Computed values

BaCaTi2O6 [P4/mmm], +2.4% biaxial strain in the (110) plane; DFT-LDA; volume: 12.0 Å^3/atom
sphalerite-type CdTe; PET-OMat-S (machine-learned potential); volume: 36.4 Å^3/atom; vs experiment: volume 34.01 Å³/atom (diffraction)
rock-salt VN; DFT (PBEsol); volume: 8.5 Å^3/atom; vs experiment: volume 8.79 Å³/atom (diffraction)
Cd3HgSe2Te2 [Pmm2], -2% biaxial strain in the (001) plane; DFT-LDA; volume: 30.0 Å^3/atom
rhombohedral TiSSe [R3m]; PBE+D3(BJ); volume: 19.4 Å^3/atom
rock-salt GeSe; PET-OMat-S (machine-learned potential); volume: 22.8 Å^3/atom; vs experiment: GeSe (Pnma): volume 22.57 Å³/atom (diffraction)
tetragonal FeVSbO6 [P4_2nm]; PBE+U; volume: 11.1 Å^3/atom
orthorhombic AgCuAs2Te2 [Pmn2_1]; PET-OMat-S (machine-learned potential); volume: 27.5 Å^3/atom
cubic ZrCd3 [Pm-3m]; PET-MAD-S 1.6 (machine-learned potential); volume: 21.1 Å^3/atom; vs experiment: ZrCd3 (P4/mmm): volume 20.99 Å³/atom (diffraction)
cubic Ga4Sb3P [P-43m]; r2SCAN meta-GGA; volume: 26.5 Å^3/atom
cubic Rb2AgSbCl6 [Fm-3m], biaxial ε∥ = -2.4%, (111) plane; DFT-LDA; volume: 27.2 Å^3/atom
MnCo3 [Pmmm]; MACE-MPA-0 (machine-learned potential); volume: 11.2 Å^3/atom